SCAN gives platinum (Pt) an average volume per atom of 15 Å^3/atom. In the lab, it shows a volume of 15.09 Å³/atom (diffraction).
PBE gives NiAs-type IrSn (space group P63/mmc) (+4.5% uniaxial strain along [1-100], other dimensions held) (remark: doubtful) an E(ε) − E(0) of 23.31 meV atom⁻¹.
vdW-DF-cx gives Hg1 Pb1 Te2 (space group R-3m) (at a pressure of 2 GPa) an electronic DOS in a window of about ±0.2 eV centered on the Fermi energy of 0.302 states/eV per atom and a Fermi-surface average of vF of 6.520 10⁵ m/s.
rev-vdW-DF2 predicts that Nb1 S1 Se3 Sn1 (space group P3m1) has an electronic DOS in a window of about ±0.2 eV centered on the Fermi energy of 0.560 states/eV per atom.
EAM (force field) predicts that Ag1 Ni1 (space group R-3m) has an isotropic shear modulus μ (Hill approximation) of 37.02 GPa, an E_Hill of 101.2 GPa, a single-crystal elastic constant C11 of 189.7 GPa, a single-crystal elastic constant C12 of 100.6 GPa, a single-crystal elastic constant C13 of 90.73 GPa and a single-crystal elastic constant C33 of 200.2 GPa.
HSE06 gives Os1 S1 Sb1 (space group P21/c) (at the lattice parameters of FeSbS) a calculated smallest direct gap of 2.358 eV. Experiment gives unstrained Os1 S1 Sb1 (P21/c) a band gap of 1.2 eV (powder, 300 K, handbook value).
MACE-MPA-0 (machine-learned potential) gives silver tantalate (AgTaO3) (space group Cmcm) (remark: doubtful: it relaxed to a cell whose proportions differ from the given one's by over 8%) an average volume per atom of 18 Å^3/atom. Experimentally, AgTaO3 (R3c) has a volume of 12.10 Å³/atom (diffraction).
PBE predicts that Hf3 N5 Ti1 Zr1 (space group Imm2) has an electronic DOS in a window of about ±0.2 eV centered on the Fermi energy of 0.341 states/eV per atom.